Computed values

Calculations on TiS2 (space group #164) (with the lattice vectors of SnS2) with vdW-DF-C09 yield a C44 of 9.65 GPa and a VRH Poisson's ratio of -0.024.
With PET-MAD-S 1.6 (machine-learned potential), we obtain for BAlAsSb (space group P3m1) a C44 of 39.74 GPa, a VRH Poisson's ratio of 0.277, a calculated Vickers hardness (empirical relation) of 5.341 GPa, a longitudinal wave velocity of the polycrystalline aggregate of 4.950 km/s, a transverse sound velocity vt of the polycrystalline aggregate of 2.748 km/s and a ΘD (elastic) of 331.4 K.
With MACE-MPA-0 (machine-learned potential), we obtain for BaTaPO2 (space group #123) a C44 of 37.92 GPa, a VRH Poisson's ratio of 0.280, a longitudinal wave velocity of the polycrystalline aggregate of 5.277 km/s, a transverse sound velocity vt of the polycrystalline aggregate of 2.919 km/s and a ΘD (elastic) of 372.0 K.
Calculations on bcc Ta with DFT (PBEsol) yield a C44 of 79.49 GPa. When Ta (Im-3m) is measured, the C44 is 82.5 GPa (at 25 °C, by ultrasonic pulse superposition, on a single crystal).
With PET-OMAD-S (machine-learned potential), we obtain for Hf4VTa5Si6 (space group #143) a C44 of 60.72 GPa.
With GFN1-xTB (tight binding), we obtain for InGa2N3 (space group #186) a C44 of 34.43 GPa, a VRH Poisson's ratio of 0.299, a calculated Vickers hardness (empirical relation) of 6.361 GPa, a longitudinal wave velocity of the polycrystalline aggregate of 5.055 km/s, a transverse sound velocity vt of the polycrystalline aggregate of 2.709 km/s and a ΘD (elastic) of 371.2 K.
Calculations on ordered HgS0.5Se0.5 (space group #156) with PET-OMat-S (machine-learned potential) yield a C44 of 12.87 GPa, a VRH Poisson's ratio of 0.352, a longitudinal wave velocity of the polycrystalline aggregate of 2.955 km/s, a transverse sound velocity vt of the polycrystalline aggregate of 1.411 km/s and a ΘD (elastic) of 153.9 K.
Calculations on Ga5AlN6 (space group #146) with GFN1-xTB (tight binding) yield a C44 of 41.65 GPa, a VRH Poisson's ratio of 0.274, a calculated Vickers hardness (empirical relation) of 7.852 GPa, a longitudinal wave velocity of the polycrystalline aggregate of 5.806 km/s, a transverse sound velocity vt of the polycrystalline aggregate of 3.241 km/s and a ΘD (elastic) of 458.6 K.